DFT results

formula  symmetry  functional  result  lab value
trigonal ScVO4  P3_112  r2SCAN meta-GGA  atomic volume 14.6 Å³ per atom  ScVO4 (I41/amd): volume = 11.72 Å³/atom (diffraction)
trigonal TlFeSe2  P3m1  r2SCAN meta-GGA  crystal density 6.28 g/cm^3; energy relative to competing phases 157 meV/atom; E_coh 3.28 eV per atom  -
rhombohedral Pt3Be4Te2  R-3m  the learned potential PET-MAD, at its own relaxed structure and not DFT's  volume after relaxation with a machine learning potential 16.34 Å³ per atom; ML-potential energy of formation for structures optimised with the same potential -0.366 eV per atom; energy relative to competing phases from a machine-learning potential at its own optimized geometries 286 meV/atom  -
Lu3NCl6  C2/m  r2SCAN+rVV10  crystal density 5.31 g/cm^3; energy relative to competing phases 52 meV/atom; E_coh 5.12 eV per atom  -
Be2B2O5  Ccc2  DD-r2SCANH  calculated energy band gap 11.05 eV  -
tetragonal K2CrTiN4  I-4  GGA-PBE  magnetic moment per atom 0.00 μB per atom  -
orthorhombic ZrTi2N3I3  Pmmn  r2SCAN+rVV10  crystal density 5.11 g/cm^3; E_coh 5.30 eV per atom  -
tetragonal BaAg2TiS4  I-42m  HSE06 hybrid DFT  calculated smallest direct gap 1.45 eV  -
ZnCoSeS  I212121  r2SCAN meta-GGA  E_f -0.64 eV per atom  -
CuZrCl6  C2  r2SCAN+rVV10  crystal density 3.05 g/cm^3; energy relative to competing phases 15 meV/atom; E_coh 3.88 eV per atom  -
tetragonal CaO2  I4/mmm  HSE06 hybrid DFT  calculated smallest direct gap 5.05 eV  -
tetragonal CsAtF  I4/mmm  r2SCAN+rVV10  magnetic moment per atom 0.00 μB per atom  -